DFT results

Crystal & Space group & System & Theory & Remark & Result & experiment \\
\hline
FeKMoO5 & Pnna & - & r2SCAN & - & largest atomic moment 3.46 μB; magnetisation 0.00 T; lead of parallel spins over the best other order -375.9 meV per magnetic atom & - \\
AsGdO3 & P6_3/mmc & - & HSE06 & - & computed least direct gap 2.26 eV & - \\
Ba2NiO6Th & P6_3/mmc & - & r2SCAN & - & formation energy -2.7 eV/atom & - \\
Ge7Ru16Ta2V6Zn & Fm-3m & - & r2SCAN & the magnetic order is undecided & largest atomic moment 1.05 μB; magnetisation 0.00 T; size of the spin polarisation at Fermi level 0.00 %; lead of parallel spins over the best other order -2 meV per magnetic atom & - \\
In3Ni2Sc4Si & Pmc2_1 & - & r2SCAN & - & volume 19 Å³/atom & - \\
AlMg3N4Sc & P2_1/c & - & r2SCAN & - & formation energy -1.3 eV/atom & - \\
GeLu4Si3V4 & Amm2 & - & r2SCAN & - & computed band gap 0.0 eV & - \\
BaN2Zr & P4/nmm & - & diffusion Monte Carlo on cohesion (with LDA's fixed nodes) & - & cohesive energy by diffusion Monte Carlo 5.87 eV per atom & - \\
Mn23Ta6 & Fm-3m & double counting: fixed, bands: pbesol, kelvin: 600 & PBEsol+DMFT at 600 K with a fixed double counting & - & magnetic ions' share of the states at the poorer edge of the gap by DMFT, taken as 0 if there is no gap or a wide band sets it 0.00 %; mean lasting moment of the Mn atoms by DMFT 1.48 μB & - \\
Mn2MoO6 & Pbcn & - & r2SCAN & - & shear modulus 58 GPa; Young's modulus 152 GPa & - \\
aragonite CaCO3 & Pnma & - & r2SCAN & - & density 2.97 g/cm³; energy above competing phases -223 meV/atom; cohesive energy 6.08 eV/atom & density 2930 kg/m³ (orthorhombic, 298 K); CaCO3 (R-3c): cohesive energy 2850 kJ/mol (standard enthalpy of atomization) \\
CsH6IrMn & P2_1/c & - & r2SCAN & - & formation energy -0.4 eV/atom & - \\
O5SnW & P-1 & - & r²SCAN+rVV10 & - & net magnetic moment 0.0 μB/atom & - \\
Cr2F5KO & P4/mmm & - & r²SCAN+U & - & largest atomic moment 2.30 μB; magnetisation 0.00 T; lead of parallel spins over the best other order -98 meV per magnetic atom & - \\
MgMn4Ge3 & Amm2 & - & r2SCAN & - & largest atomic moment 4.04 μB; magnetisation 0.00 T; size of the spin polarisation at Fermi level 0.00 %; lead of parallel spins over the best other order -97 meV per magnetic atom & - \\
silver bromide & P6_3/mmc & - & r²SCAN+rVV10 & - & volume 24 Å³/atom & AgBr (Fm-3m): volume 24.07 Å³/atom (diffraction) \\